Formula & Space group & Case & Method & Remark & Mean atomic volume [Å3/atom] & measured \\
\hline
LiBaAs & No. 187 & - & RPBE & - & 28.8 & - \\
gamma-TaNO & - & under uniaxial strain of +2.25% in the [010] direction & GGA-PBEsol & - & 13.6 & unstrained TaNO (C2/m): volume 13.51 Å³/atom (diffraction) \\
ordered In0.5Ga0.5N & No. 31 & under uniaxial strain of +2% in the [010] direction & GGA-PBE & - & 13.9 & - \\
BST 50/50 & No. 6 & under 1.5 GPa pressure & GGA-PBEsol & - & 12.2 & - \\
Ba2ZrTiO6 & No. 123 & -2.4% isotropic strain within the (100) plane & rigid-ion Morse (force field) & - & 13.3 & - \\
Mg2Fe2SiO7 & No. 113 & - & PBE+U & - & 12.9 & - \\
MoW2O9 & Cmmm & -1.5% uniaxial strain along [001] & r²SCAN & - & 14.7 & - \\
FeCoPt2 & No. 225 & - & MACE-MPA-0 (machine-learned potential) & not the ground state & 14.1 & - \\
Na2TaNbO6 & R3 & +2% biaxial strain in the (0001) plane & MACE-MPA-0 (machine-learned potential) & - & 12.8 & - \\
InNbC2 & P3m1 & P3m1 order with 12% unlike pairs & GGA-PBEsol & - & 14.8 & - \\
CSi3 & No. 160 & -2.4% isotropic strain within the (0001) plane & GFN1-xTB (tight binding) & - & 15.7 & - \\
NbMoPt6 & P-6m2 & +1% uniaxial strain along [0001] & rev-vdW-DF2 & - & 15.6 & - \\